{"formula": "Zr3Al2O", "sg": "P4_132, no. 213", "case": "nitrogen atom occupying an oxygen lattice site, 1/4 substitution", "xc": "r²SCAN", "a [Å]": 7.372, "mean distance between the dopant and its 6 nearest neighbours [Å]": 2.284, "relative change in volume per atom [%]": 0.175}
{"formula": "Cd3SSe2", "sg": "P3m1", "case": "P substituting for Se (site 2 of 4), 25% P", "xc": "r²SCAN", "a [Å]": 4.225, "lattice parameter c [Å]": 21.04, "mean distance between the dopant and its 4 nearest neighbours [Å]": 2.563, "relative change in volume per atom [%]": -2.197}
{"formula": "Hf3NbAl2", "sg": "P-3m1, no. 164", "xc": "r²SCAN", "a [Å]": 4.794, "lattice parameter c [Å]": 5.747, "calculated density [g/cm3]": 9.907, "avg. NN distance rNN [Å]": 2.814, "shortest interatomic distance d_min [Å]": 2.785}
{"formula": "Ba5Sr2Ca5", "sg": "C2/m, no. 12", "xc": "r²SCAN", "a [Å]": 14.25, "unit cell dimension b [Å]": 6.723, "lattice parameter c [Å]": 14.13}
{"formula": "ordered Ta0.5Nb0.5As0.5P0.5", "sg": "Cc, no. 9", "case": "silicon atom occupying an arsenic lattice site (site 1 of 2), 1/8 substitution", "xc": "r²SCAN", "a [Å]": 9.608, "unit cell dimension b [Å]": 9.607, "lattice parameter c [Å]": 6.232, "mean distance between the dopant and its 6 nearest neighbours [Å]": 2.609, "relative change in volume per atom [%]": -0.311}
{"formula": "Nb5Cr", "sg": "Cmmm, no. 65", "xc": "r²SCAN", "a [Å]": 4.690, "unit cell dimension b [Å]": 13.39, "lattice parameter c [Å]": 3.240}
{"formula": "LaCdGa2Al4", "sg": "P4/mmm, no. 123", "xc": "r²SCAN", "a [Å]": 4.564, "lattice parameter c [Å]": 7.887, "calculated density [g/cm3]": 5.041, "avg. NN distance rNN [Å]": 2.681, "mean Ga–neighbor distance (5 nearest neighbors) [Å]": 2.584}
{"formula": "sillimanite (Al2SiO5)", "sg": "Pnma, no. 62", "case": "iron atom occupying a silicon lattice site, 1/4 substitution", "xc": "HSE", "a [Å]": 7.748, "unit cell dimension b [Å]": 5.805, "lattice parameter c [Å]": 7.525, "mean distance between the dopant and its 4 nearest neighbours [Å]": 1.758, "relative change in volume per atom [%]": 1.810}
{"formula": "magnesium metagermanate ilmenite", "xc": "HSE", "a [Å]": 4.936, "lattice parameter c [Å]": 13.75, "experimental value": "a = 4.938, c = 13.743 Å (diffraction)"}
{"formula": "CaCuO2", "sg": "Cmmm, no. 65", "xc": "r²SCAN", "a [Å]": 6.711, "unit cell dimension b [Å]": 9.234, "lattice parameter c [Å]": 3.101, "calculated density [g/cm3]": 4.688, "avg. NN distance rNN [Å]": 2.018, "shortest interatomic distance d_min [Å]": 1.863}
{"formula": "MgCu2SnTe4", "sg": "P-42m, no. 111", "case": "cadmium atom occupying a copper lattice site, 12.5% Cd-doped", "xc": "r²SCAN", "a [Å]": 6.269, "lattice parameter c [Å]": 6.263, "mean distance between the dopant and its 4 nearest neighbours [Å]": 2.832, "relative change in volume per atom [%]": 2.649}
{"formula": "Mn2CoAl", "sg": "F-43m, no. 216", "case": "magnesium atom occupying a manganese lattice site (next to 4 Co and 4 Mn), 1/16 substitution", "xc": "r²SCAN", "remark": "doubtful: the run may have ended in a false, metastable or unconverged electronic or spin state", "a [Å]": 5.913, "mean distance between the dopant and its 8 nearest neighbours [Å]": 2.576, "relative change in volume per atom [%]": 0.227}
{"formula": "Ti3NSe", "sg": "Cmcm, no. 63", "case": "sulfur atom occupying a selenium lattice site, 1/6 substitution", "xc": "r²SCAN", "a [Å]": 3.236, "unit cell dimension b [Å]": 10.50, "lattice parameter c [Å]": 7.791, "mean distance between the dopant and its 8 nearest neighbours [Å]": 2.556, "relative change in volume per atom [%]": -1.217}
{"formula": "IrCoZn6", "sg": "Pmm2, no. 25", "xc": "r²SCAN", "a [Å]": 4.216, "unit cell dimension b [Å]": 5.227, "lattice parameter c [Å]": 4.751}
{"formula": "Ag2CuIn", "sg": "C2/m, no. 12", "xc": "r²SCAN", "a [Å]": 5.662, "unit cell dimension b [Å]": 5.688, "lattice parameter c [Å]": 4.195, "calculated density [g/cm3]": 9.689, "avg. NN distance rNN [Å]": 2.831, "mean In–neighbor distance (12 nearest neighbors) [Å]": 2.881}
{"formula": "Hf8C4N", "sg": "R-3m, no. 166", "case": "silicon atom occupying a carbon lattice site (site 1 of 2), 1/8 substitution", "xc": "r²SCAN", "a [Å]": 6.651, "lattice parameter c [Å]": 15.90, "mean distance between the dopant and its 6 nearest neighbours [Å]": 2.486, "relative change in volume per atom [%]": 4.196}
{"formula": "Pb5SnTe6", "sg": "P-3m1, no. 164", "xc": "r²SCAN", "a [Å]": 4.602, "lattice parameter c [Å]": 22.57}
{"formula": "TlCuPSe3", "sg": "P2_1/c, no. 14", "xc": "r²SCAN", "a [Å]": 7.570, "unit cell dimension b [Å]": 9.332, "lattice parameter c [Å]": 11.43, "experimental value": "a = 7.504, b = 9.308, c = 11.35 Å (X-ray diffraction, on the paper's own axes)"}
{"formula": "Ca2MgRh2", "sg": "P4/mbm, no. 127", "xc": "r²SCAN", "a [Å]": 6.992, "lattice parameter c [Å]": 4.345, "calculated density [g/cm3]": 4.851, "avg. NN distance rNN [Å]": 2.761, "shortest interatomic distance d_min [Å]": 2.605}
{"formula": "scandium oxyiodide", "case": "two-dimensional crystal", "xc": "HSE", "a [Å]": 3.858, "unit cell dimension b [Å]": 7.209, "vertical distance between the top and bottom atoms [Å]": 6.434}
{"formula": "SrCu2SiS4", "sg": "I-42m, no. 121", "case": "antimony atom occupying a silicon lattice site, 1/4 substitution", "xc": "r²SCAN", "a [Å]": 6.220, "lattice parameter c [Å]": 8.504, "mean distance between the dopant and its 4 nearest neighbours [Å]": 2.481, "relative change in volume per atom [%]": 4.196}
{"formula": "melilite-type Sr2CoGe2O7", "case": "gallium atom occupying a cobalt lattice site, 1/4 substitution", "xc": "GGA-PBEsol", "a [Å]": 8.121, "lattice parameter c [Å]": 5.334, "mean distance between the dopant and its 4 nearest neighbours [Å]": 1.854, "relative change in volume per atom [%]": 0.259}
{"formula": "CrRh2", "sg": "I4_1/amd, no. 141", "xc": "GGA-PBEsol", "a [Å]": 3.714, "lattice parameter c [Å]": 22.56, "calculated density [g/cm3]": 11.01, "avg. NN distance rNN [Å]": 2.614, "shortest interatomic distance d_min [Å]": 2.614}
{"formula": "BaLaNi2As2", "sg": "P-3m1, no. 164", "xc": "r²SCAN", "a [Å]": 4.147, "lattice parameter c [Å]": 8.960}